Sc₆As₂S (C2/m), (110) slab, 7.0 Å slab by DFT-LDA -> near-Fermi-level density of states (DOS, window half-width ≈ 0.2 eV) 1.550 states/eV per atom
Ru₂Cr (C2/m), (100) slab, 18.5 Å slab by r²SCAN+rVV10 -> near-Fermi-level density of states (DOS, window half-width ≈ 0.2 eV) 0.998 states/eV per atom
Ga₆NP₅ (P3m1), point defect V(Ga) (q = 0) (site 3 of 6), calculated in a cell of 48 atoms by DFT (PBEsol) (remark: doubtful) -> net magnetic moment of the simulation cell (spin only) 0.249 μB, largest atomic spin magnetic moment 0.057 μB
Rb2CrF5 (P4/mmm), O substituting for F (2-fold site), 1 in 20 by HSEsol (remark: doubtful) -> calculated max. energy gap near EF 2.720 eV
K2Hg2AsSb (P3m1) by vdW-DF3-opt2 -> calculated Eg 0.00 eV
Al₃Cu₂Rh (P4/mmm), point defect Pb(Al) (next to 6 Al, 4 Cu and 4 Rh), 1-in-12 replacement by r²SCAN+SOC -> near-Fermi-level density of states (DOS, window half-width ≈ 0.4 eV) 0.337 states/eV per atom
PtCo (P4/nmm), (001) slab, 7.2 Å slab by DFT (PBEsol) -> surface formation energy 1.98 J/m2
NiMoO4 (Cmcm) by PET-OMat-S (machine-learned potential) (remark: without LO-TO splitting) -> highest-frequency Γ mode without LO–TO splitting 879 cm⁻¹; vs lab value: NiMoO4 (C2/m): highest zone-centre phonon = 961.7 cm⁻¹ (single crystal, 295 K, Raman spectroscopy)